Calculated properties

Q: What does BLYP give for Co₂OS (space group P-6m2) (under 2.5 GPa pressure)?
A: The volume is 10.9 Å³ per atom.

Q: What does DFT-PBEsol give for BST 50/50 (space group P4/mmm) (remark: without LO-TO splitting)?
A: The top optical phonon is 717 cm⁻¹.

Q: What does DFT-PBEsol give for Ag₅NS₄Cl₂ (space group Amm2)?
A: The bulk modulus is 63 GPa.

When EuPtGe3 (I4mm) is measured, the saturation moment per atom is 1.3 μB (BaNiSn3-type tetragonal, single crystal, in a saturating field, 1.85 K, magnetisation).
Task: estimate the DFT-PBEsol result for EuPtGe₃ (space group I4mm).
Answer: net moment 1.34 μB per atom

Task: estimate the DFT (r2SCAN) result for HfZrVNb2N5 (space group Imm2) (remark: doubtful: it includes the strain energy of another functional's geometry).
Answer: energy of formation -1.48 eV per atom

Q: What does SevenNet-l3i5 (machine-learned potential) give for Sr2TiSnO6 (space group Fm-3m) (-1% biaxial strain in the (001) plane)?
A: The volume is 12.9 Å³ per atom.

In the lab, SnO2 (tetragonal, P42/mnm) shows a formation enthalpy of -580.7 kJ/mol, or -2.006 eV/atom (298 K).
Q: What does DFT-PBE give for pyrite-type tin(IV) oxide (space group Pa-3)?
A: The energy of formation is -1.54 eV per atom.

Task: estimate the DFT-PBEsol result for Nb₂S₅ (space group Pmmn).
Answer: energy of formation -0.66 eV per atom

Task: estimate the DFT (LDA) result for K₃BaSe₂Cl (space group P4/mmm).
Answer: hole mass (harmonic mean over directions) 0.494 m_e

When Al (fcc, Fm-3m) is measured, the Debye temperature is 398 K.
Task: estimate the DFT-PBE result for hcp aluminium.
Answer: elastic Debye temperature 383.4 K

Task: estimate the DFT (LDA) result for In₇GaP₆As₂ (space group Pm).
Answer: volume 24.6 Å³ per atom

Task: estimate the HSE06@PBE result for gamma-YPS (biaxial ε_∥ = -2.25%, (001) plane).
Answer: computed band gap 6.85 eV